First-principles data

Crystal, Space group, Case, Method, Remark, Volume [Å^3/atom], measured
Cu2AgSb4, No. 166, -, HSE, doubtful: it relaxed to a cell whose proportions differ from the given one's by over 8%, 22.5, -
NiTi7, No. 139, -, LDA, -, 14.9, -
Ga8Ni3CoY4, No. 8, -, GGA-PBEsol, -, 16.7, -
AsNS2F6, No. 12, at 2 GPa, HSE06+D3, -, 14.8, -
MoSr3O6, No. 12, -, GGA-PBEsol, -, 14.6, -
Fe3In4, C2/m, -, PET-OMat-S (machine-learned potential), -, 19.5, -
Al2CoSr2O6, No. 12, -, GGA-PBEsol, -, 13.1, -
vanadium(IV) oxide, No. 14, -, LDA, -, 8.8, volume = 9.79 Å³/atom (diffraction)
IrV5, No. 65, -, BEEF-vdW, -, 13.5, -
PtNbGe, No. 62, -, PET-MAD-S 1.6 (machine-learned potential), -, 16.0, -
RhSn2, Cmce, -1% uniaxial strain along [100], PET-MAD-S 1.6 (machine-learned potential), -, 20.3, unstrained RhSn2 (I4/mcm): volume = 19.37 Å³/atom (diffraction)
Y3Ba7O2, No. 65, -, GGA-PBEsol, -, 35.3, -
BiOF, R-3m, -, r2SCAN+D3(BJ), -, 15.3, BiOF (P4/nmm): volume = 14.57 Å³/atom (diffraction)
NiAs-type MgTe, P63/mmc, +1% uniaxial strain along [11-20], r²SCAN, -, 26.4, unstrained MgTe (P63mc): volume = 32.42 Å³/atom (diffraction)
TaLi3Se4, No. 121, -, r²SCAN, -, 25.1, -
ZnCd3S2Te2, No. 6, -, Stillinger-Weber (force field), -, 27.9, -
VNiO4, No. 13, at 6 GPa, PET-OMat-S (machine-learned potential), -, 9.8, -
ordered Mg0.25Zn0.75Po, No. 215, -, r2SCAN+SOC, -, 33.4, -
Ba4As2O, No. 107, -, LDA, -, 31.1, -
RuIrNi3Al5, P4mm, -, GGA-PBEsol, -, 12.4, -
ZnCoHfSc, No. 99, -, r²SCAN, -, 17.0, -
TaVS4, No. 2, -, MACE-MPA-0 (machine-learned potential), -, 18.8, -
ordered In0.5Sc0.5N, No. 187, -, r²SCAN, -, 14.2, -
AuCsS2, No. 63, -, HSE, -, 38.5, -
MoAg, R-3m, -, mBEEF, -, 16.0, -
Tl4Fe3Mn2, No. 164, at 12 GPa, rVV10, -, 16.1, -
rock-salt CdS, Fm-3m, at 7.5 GPa, r2SCAN+SOC, -, 18.9, CdS (F-43m) at ambient pressure: volume = 24.81 Å³/atom (diffraction)
Sc3InO6, R3, -, r²SCAN, -, 12.1, -
FeRuBa2O6, No. 225, +1.5% uniaxial strain along [111], PET-OMat-S (machine-learned potential), -, 13.4, -
AlPd3Ag5, No. 44, -1.2% biaxial strain in the (010) plane, EAM (force field), -, 15.9, -
InAl6P7, R3m, +1% uniaxial strain along [11-20], r²SCAN, -, 21.3, -
Sn2CoCu4Ag, No. 25, -, r²SCAN, -, 14.9, -